First-principles data

fcc Zr by LDA -> average volume per atom 21.7 Å^3/atom [experimental value: Zr (Im-3m): volume = 23.72 Å³/atom (diffraction)]
Ti2CO (space group R-3m), on the lattice of Ti2CN by LDA -> D(E) averaged from about 0.2 eV below to about 0.2 eV above E_F 0.387 states/eV per atom, mean Fermi speed 5.310 10⁵ m/s
fcc Al, external pressure of 10 GPa by PBE+D4 -> average volume per atom 14.4 Å^3/atom [experimental value: Al (Fm-3m) at ambient pressure: volume = 16.41 Å³/atom (diffraction)]
2H-CuInO2 (space group P63/mmc) by r2SCAN -> average volume per atom 13.8 Å^3/atom [experimental value: CuInO2 (R-3m): volume = 13.60 Å³/atom (diffraction)]